[EAM (force field)] AuCu2 intermetallic [#164] (remark: without LO-TO splitting): highest Γ-point phonon frequency = 256 1/cm
[PET-OMAD-S (machine-learned potential)] 4H-ZnS (remark: without LO-TO splitting): highest Γ-point phonon frequency = 336 1/cm; vs experiment: ZnS (F-43m): highest zone-centre phonon 276.9 cm⁻¹ (inelastic neutron scattering at room temperature)